At the LDA level, TiMoP [No. 31] (+1.2% equibiaxial strain in (001)) shows an electronic density of states near the Fermi level (within about 0.4 eV) of 0.588 states/eV per atom.

According to r2SCAN+D3(BJ), NbMo3S6Se2 [Pm] has an E_form of -1.02 eV/atom.

At the PET-MAD-S 1.6 (machine-learned potential) level, YScAl₄N₆ [No. 8] (-1.5% equibiaxial strain in (001)) shows a mean atomic volume of 10.0 Å^3/atom.

At the rev-vdW-DF2 level, HfMoSi₄ [No. 22] shows an electronic density of states near the Fermi level (within about 0.2 eV) of 0.307 states/eV per atom.

According to PET-OMat-S (machine-learned potential), C14 ZrMn₂ [No. 194] has an E_form of -0.24 eV/atom. When it is measured, the formation enthalpy is -74.1 kJ/mol (powder, high-temperature direct synthesis calorimetry).

According to WC, Cd₂Hg₅Se₇ [No. 160] has an E_form of -0.35 eV/atom.

At the rVV10 level, ordered W₀.₅Mo₀.₅Te₂ [No. 51] ([001] axis strained uniaxially by -0.5%) (remark: without LO-TO splitting) shows a highest optical phonon frequency at Γ of 266 1/cm.

According to GFN1-xTB (tight binding), Ga₃PAs₂ [No. 44] ([001] axis strained uniaxially by -2.25%) has a mean atomic volume of 23.3 Å^3/atom.

At the PBE level, SiSb [No. 187] shows a mean atomic volume of 22.0 Å^3/atom.

According to AM05, BeCd₂HgTe₄ [No. 6] has a reciprocal of the direction-averaged inverse hole effective mass of 0.155 mₑ.

At the HSE06@PBE level, LiLaHfZrO₆ [No. 82] shows a calculated smallest direct gap of 5.772 eV.

At the PET-OMAD-S+D3(BJ) (machine-learned potential) level, SnPtS₄ [No. 10] (-2% equibiaxial strain in (001)) shows a strain energy Es of 5.219 meV atom⁻¹ and an average in-plane stress (tensile positive) of -2.317 GPa.